Computed values

Formula, Space group, System, Method, Remark, Result, measured
magnetite (Fe₃O₄), Fd3̄m, "ε_[001] = -1.5%, uniaxial", DFT (r2SCAN), -, ρ 5.114 g/cm3; mean nearest-neighbour distance 1.957 Å; shortest bond length from Fe to its first coordination sphere 1.920 Å; maximum distance from Fe to its first-shell neighbors 2.064 Å; mean ε_trans 0.596 %, "unstrained Fe3O4 (cubic, Fd-3m): density 5180 kg/m³ (293 K)"
NbLaO₄, Cmc2₁, -, B3LYP, -, calculated bandgap energy 4.8 eV, "NbLaO4 (monoclinic fergusonite, C2/c): band gap 4.35 eV (powder, UV-vis diffuse reflectance)"
HfCaN₂, I4₁/amd, -, hybrid DFT (HSE06), -, calculated bandgap energy 1.1 eV, -
ordered Na₀.₅Li₀.₅AuF₄, C2/m, +1.2% isotropic strain within the (001) plane, SevenNet-0 (machine-learned potential), without LO-TO splitting, ω_max(Γ) 552 cm⁻¹, -
CdAu₂Zr₃, P4/mmm, -, DFT (LDA), -, "near-Fermi-level density of states (DOS, window half-width ≈ 0.2 eV) 0.859 states/eV per atom", -
RbGdIn2I6, R3, -, hybrid DFT (HSE06), -, lowest optical phonon frequency at Γ (imaginary shown as negative) 24.57 cm⁻¹, -
InAlGa3PAs4, Cm, -, DFT (r2SCAN), -, E_form -0.5 eV per atom, -
ordered Cd₀.₂₅Zn₀.₇₅Te, R3m, -, DFT (r2SCAN), -, static relative permittivity 11, -